Simulation summary

At the Stillinger-Weber (force field) level, Hg5S3Se2 (R3m) shows a shear modulus (Hill average) of 21.84 GPa, a Young's modulus (Hill average) of 58.55 GPa, a Poisson's ratio (Hill average) of 0.341, a longitudinal speed of sound in a polycrystal of 3.371 km/s, a transverse speed of sound in a polycrystal of 1.658 km/s and an elastic Debye temperature of 186.4 K.
At the MACE-MPA-0 (machine-learned potential) level, ScAl3O6 (#146) shows a shear modulus (Hill average) of 112.4 GPa, a Young's modulus (Hill average) of 285.0 GPa, an elastic constant C11 of 392.9 GPa, an elastic constant C12 of 158.7 GPa, an elastic constant C13 of 107.2 GPa and an elastic constant C33 of 325.3 GPa.
According to GFN1-xTB (tight binding), In4Ga3AlN8 (#6) has a shear modulus (Hill average) of 36.79 GPa, a Young's modulus (Hill average) of 96.68 GPa, a Poisson's ratio (Hill average) of 0.314, a Vickers hardness (empirical estimate) of 5.555 GPa, a longitudinal speed of sound in a polycrystal of 4.907 km/s and a transverse speed of sound in a polycrystal of 2.555 km/s.
At the PW91 level, TaNbP2 (#44) shows a shear modulus (Hill average) of 111.1 GPa, a Young's modulus (Hill average) of 280.4 GPa, a Poisson's ratio (Hill average) of 0.262, a longitudinal speed of sound in a polycrystal of 6.297 km/s, a transverse speed of sound in a polycrystal of 3.576 km/s and an elastic Debye temperature of 469.3 K.
At the PBEsol level, Y3ScIn4B4N12 (#156) shows a shear modulus (Hill average) of 48.08 GPa, a Young's modulus (Hill average) of 121.5 GPa, an elastic constant C11 of 196.9 GPa, an elastic constant C12 of 70.92 GPa and an elastic constant C13 of 51.48 GPa.
At the rigid-ion Morse (force field) level, low cristobalite (SiO2) shows a shear modulus (Hill average) of 38.96 GPa, a Young's modulus (Hill average) of 66.47 GPa, an elastic constant C11 of 61.24 GPa, an elastic constant C12 of 8.71 GPa, an elastic constant C13 of -4.92 GPa and an elastic constant C33 of 40.70 GPa. Experiment gives it a shear modulus of 39.1 GPa (single crystal, Brillouin scattering), a Young's modulus of 65.2 GPa (Hill average of Brillouin-scattering elastic constants), a C11 of 59.4 GPa (single crystal, Brillouin scattering), a C12 of 3.8 GPa (single crystal, Brillouin scattering), a C13 of -4.4 GPa (Brillouin scattering) and a C33 of 42.4 GPa (Brillouin scattering).
At the PET-MAD-S 1.6 (machine-learned potential) level, GeSnSSe (#123) shows a shear modulus (Hill average) of 29.07 GPa, a Young's modulus (Hill average) of 73.98 GPa, an elastic constant C11 of 92.83 GPa, an elastic constant C12 of 56.97 GPa, an elastic constant C13 of 15.07 GPa and an elastic constant C33 of 127.9 GPa.
At the LDA level, MoPb2 (#180) shows a shear modulus (Hill average) of 48.54 GPa, a Young's modulus (Hill average) of 127.4 GPa, an elastic constant C11 of 159.2 GPa, an elastic constant C12 of 70.90 GPa, an elastic constant C13 of 86.47 GPa and an elastic constant C33 of 233.5 GPa.
At the PET-OMat-S+D3(BJ) (machine-learned potential) level, InGa3Se4 (#156) shows a shear modulus (Hill average) of 17.85 GPa, a Young's modulus (Hill average) of 44.72 GPa, an elastic constant C11 of 83.72 GPa, an elastic constant C12 of 24.32 GPa, an elastic constant C13 of 10.85 GPa and an elastic constant C33 of 37.44 GPa.
According to PET-OMAD-S (machine-learned potential), LiMgH2 (P4/mmm) (at 10 GPa) has a shear modulus (Hill average) of 20.63 GPa, a Young's modulus (Hill average) of 56.26 GPa, an elastic constant C11 of 135.9 GPa, an elastic constant C12 of 58.17 GPa, an elastic constant C13 of 30.83 GPa and an elastic constant C33 of 114.9 GPa.
According to PET-OMat-S (machine-learned potential), InGaAlP3 (#156) has a shear modulus (Hill average) of 40.18 GPa, a Young's modulus (Hill average) of 101.4 GPa, an elastic constant C11 of 128.6 GPa, an elastic constant C12 of 42.88 GPa, an elastic constant C13 of 36.96 GPa and an elastic constant C33 of 147.8 GPa.
At the SevenNet-l3i5 (machine-learned potential) level, ZnGeN2 (#160) shows a shear modulus (Hill average) of 72.85 GPa, a Young's modulus (Hill average) of 189.3 GPa, an elastic constant C11 of 281.9 GPa, an elastic constant C12 of 125.2 GPa, an elastic constant C13 of 76.34 GPa and an elastic constant C33 of 295.3 GPa.
According to optB88-vdW, TiS3 (#11) has a shear modulus (Hill average) of 25.70 GPa, a Young's modulus (Hill average) of 65.04 GPa and a Poisson's ratio (Hill average) of 0.265.
At the PET-OMAD-S (machine-learned potential) level, Al4Sb3As (#38) shows a shear modulus (Hill average) of 30.07 GPa and a Young's modulus (Hill average) of 75.93 GPa.
At the PET-MAD-S 1.6 (machine-learned potential) level, Cu2NI (I-4m2) shows a shear modulus (Hill average) of 12.72 GPa, a Young's modulus (Hill average) of 36.07 GPa, a Poisson's ratio (Hill average) of 0.418, a longitudinal speed of sound in a polycrystal of 4.019 km/s, a transverse speed of sound in a polycrystal of 1.506 km/s and an elastic Debye temperature of 187.9 K.
According to PET-OMat-S (machine-learned potential), B2S2Te (#109) has a shear modulus (Hill average) of 55.54 GPa, a Young's modulus (Hill average) of 133.3 GPa, an elastic constant C11 of 161.2 GPa, an elastic constant C12 of 36.13 GPa, an elastic constant C13 of 30.15 GPa and an elastic constant C33 of 151.4 GPa.
According to PET-OMat-S (machine-learned potential), Ru4C3Si (#146) has a shear modulus (Hill average) of 39.02 GPa, a Young's modulus (Hill average) of 107.1 GPa, an elastic constant C11 of 242.8 GPa, an elastic constant C12 of 112.9 GPa, an elastic constant C13 of 94.35 GPa and an elastic constant C33 of 184.9 GPa.
According to PBEsol+D3(BJ), In2PAs (#156) has a shear modulus (Hill average) of 28.87 GPa, a Young's modulus (Hill average) of 75.64 GPa, an elastic constant C11 of 108.7 GPa, an elastic constant C12 of 50.38 GPa and an elastic constant C13 of 38.66 GPa.
At the PET-OMat-S (machine-learned potential) level, Fe3Co2Pd (#65) shows a shear modulus (Hill average) of 49.81 GPa and a Young's modulus (Hill average) of 135.7 GPa.
According to PBEsol, GaYN2 (#187) has a shear modulus (Hill average) of 51.35 GPa, a Young's modulus (Hill average) of 137.3 GPa, an elastic constant C11 of 190.1 GPa, an elastic constant C12 of 146.5 GPa, an elastic constant C13 of 83.47 GPa and an elastic constant C33 of 255.5 GPa.
According to WC, RbAlO2 (#227) has a shear modulus (Hill average) of 40.68 GPa, a Young's modulus (Hill average) of 106.8 GPa, an elastic constant C11 of 116.9 GPa, an elastic constant C12 of 83.95 GPa and an elastic constant C44 of 73.26 GPa.
According to MACE-MPA-0 (machine-learned potential), ST12 Ge has a shear modulus (Hill average) of 36.53 GPa, a Young's modulus (Hill average) of 92.11 GPa, an energy relative to the P63/mmc structure of 152.0 meV/atom, a Poisson's ratio (Hill average) of 0.261, a Vickers hardness (empirical estimate) of 5.517 GPa and a longitudinal speed of sound in a polycrystal of 4.532 km/s. As measured, Ge (Fd-3m) has a shear modulus of 53 GPa, a Young's modulus of 128 GPa, a Poisson's ratio of 0.278 (close to -s12/s11, cube-axis value), a Knoop hardness of 7.65 GPa and a longitudinal speed of sound of 5.41 km/s.
According to PBE, vacancy-ordered double perovskite Rb2PtBr6 (#225) (using the Rb2SeBr6 cell parameters) has a shear modulus (Hill average) of 4.43 GPa, a Young's modulus (Hill average) of 11.21 GPa, an elastic constant C11 of 12.81 GPa, an elastic constant C12 of 5.53 GPa and an elastic constant C44 of 5.05 GPa.
According to MACE-MPA-0 (machine-learned potential), Al2Ru (Fm-3m) has a shear modulus (Hill average) of 31.77 GPa, a Young's modulus (Hill average) of 87.83 GPa, an elastic constant C11 of 149.6 GPa, an elastic constant C12 of 111.5 GPa, an elastic constant C44 of 44.79 GPa and a Poisson's ratio (Hill average) of 0.382.